At the PBE level, GdMgN$_2$ (space group No. 166) shows a density of 6.58 g/cm³, an energy above competing phases of 273 meV/atom, a cohesive energy of 4.75 eV/atom and a states at Fermi level of 0.41 per eV per atom.
According to r²SCAN, Ag2Zn(CO3)2 (space group R-3) has a net magnetic moment of 0.00 μB per atom.
According to r²SCAN, Zr$_2$TiNi$_9$ (space group No. 194) has a density of 8.50 g/cm³, a cohesive energy of 5.25 eV/atom and a states at Fermi level of 0.262 per eV per atom.
According to a fit to the RPA's screening (on r²SCAN's bands), Ba$_2$NBr (space group No. 166) has an inverse range of the screening of 1.23 Å⁻¹.
According to PBEsol+DMFT at 600 K, AlCrO3 (space group R32) (double counting: following, kelvin: 600) has a magnetic ions' share of the states at the poorer edge of the gap by DMFT, taken as 0 if there is no gap or a wide band sets it of 81 %.
At the r²SCAN level, LiReO$_4$ (space group No. 152) shows a theoretical band gap of 4.91 eV.
At the r²SCAN+D4 level, HPO$_3$ (space group No. 4) shows a formation energy of -1.90 eV per atom. Measurements on HPO3 (phase not stated) find a formation enthalpy of -948.5 kJ/mol (single crystal, 298.15 K, relative to white phosphorus).
At the r²SCAN level, SmCuS$_2$ (space group No. 14) shows a density of 5.96 g/cm³ and an energy above competing phases of -31 meV/atom.
According to r²SCAN+rVV10, CsCu$_2$Cl$_3$ (space group No. 63) has a density of 4.14 g/cm³, an energy above competing phases of 31 meV/atom and a cohesive energy of 3.37 eV/atom.
At the r²SCAN level, LaFeNi$_4$ (space group No. 194) shows a density of 8.26 g/cm³, an energy above competing phases of 51 meV/atom, a cohesive energy of 4.70 eV/atom and a states at Fermi level of 0.69 per eV per atom.
At the r²SCAN level, BaLaAlTiO$_6$ (space group No. 160) shows a shear modulus of 117 GPa and a Young's modulus of 291 GPa.
At the PBE level, Ti$_2$PS (space group No. 194) shows a bulk modulus of 134 GPa.
According to HSE06, ilmenite-type ZnSiO$_3$ has a theoretical band gap of 5.94 eV.
According to r²SCAN+U, Cs$_3$NiO$_2$(O$_2$)$_2$ (space group No. 15) has a volume of 23.8 Å³ per atom.
At the r²SCAN+rVV10 level, As (space group No. 164) shows a density of 5.22 g/cm³, an energy above competing phases of 216 meV/atom, a cohesive energy of 2.85 eV/atom and a states at Fermi level of 0.70 per eV per atom. Experimentally, As (R-3m) has a cohesive energy of 290 kJ/mol, or 3.01 eV per atom (standard atomisation enthalpy). Experimentally, As (grey, R-3m) has a density of 5.73 g/cm³ (293 K).
At the r²SCAN level, D022 VNi$_3$ shows a volume of 10.8 Å³ per atom. Experiment gives it a volume of 11.14 Å³/atom (diffraction).
According to DD-RSH-CAM with spin-orbit coupling, orthorhombic PbCl$_2$ has a theoretical band gap of 4.93 eV. Measurements on PbCl2 (Pnma) find a band gap of 4.86 eV (probably a direct gap, at an unstated temperature, from optical spectra, on microcrystals embedded in NaCl).
At the derived from the RPA on formation and cohesion (on PBEsol's orbitals) level, ZrTiB4 (space group P6/mmm) shows a heat of formation per weight by the RPA of 3.325 kJ/g.
According to PBE, ScZr$_2$Ni$_4$Al$_2$Si$_2$ (space group No. 71) has a bulk modulus of 141 GPa.
According to G0W0 with the Bethe-Salpeter equation (from r²SCAN), Sr$_{12}$(O$_2$)$_{13}$ (space group No. 2) has a theoretical optical gap by G0W0 and the Bethe-Salpeter equation of 0.47 eV, an energy of the lowest direct exciton by G0W0 and the Bethe-Salpeter equation of 0.48 eV and a binding energy of the lowest singlet exciton on G0W0's levels of 1.42 eV.
At the r²SCAN level, ZrCoGe (space group P4/nmm) shows a formation energy of -0.66 eV per atom.
At the r²SCAN+rVV10 level, aurivilliusite (Hg$_2$OI) shows a formation energy of -0.38 eV per atom.
According to PBE, KFeO(SeO$_3$) (space group No. 1) has a largest atomic moment of 3.25 μB, a magnetisation of 0.00 T and a lead of parallel spins over the best other order of -332 meV per magnetic atom.
At the PBE level, LaAlS$_3$ (space group No. 62) shows a formation energy of -1.63 eV per atom.